DFT results

formula; symmetry; system; method; volume per atom [A^3/atom]; experimental value
Y2AuPd3; P4mm; uniaxial [100] strain of +0.5%; HISS; 20; -
HTT La2NiO4; -; under biaxial strain of +1% in the (001) plane; MACE-MPA-0 (machine-learned potential); 14; unstrained La2NiO4 (I4/mmm): volume = 13.61 Å³/atom (diffraction)
PdAu3Ga6; P3m1; at p = 12 GPa; PET-OMAD-S (machine-learned potential); 16; -
TiMo4; C2/m; -; PBEsol; 15; -
Ca2SnO4 (calcium orthostannate); Pbam; under biaxial strain of +3% in the (001) plane; PET-MAD-S 1.6 (machine-learned potential); 14; unstrained Ca2SnO4 (Pbam): volume = 13.02 Å³/atom (diffraction)
Mg2SnSiN4; Aem2; -; r2SCAN; 12; -
Sc2AgZn; Cmcm; -; PBEsol; 19; -
PbSnSeTe; P4mm; +1.5% uniaxial strain along [001]; PBEsol; 30; -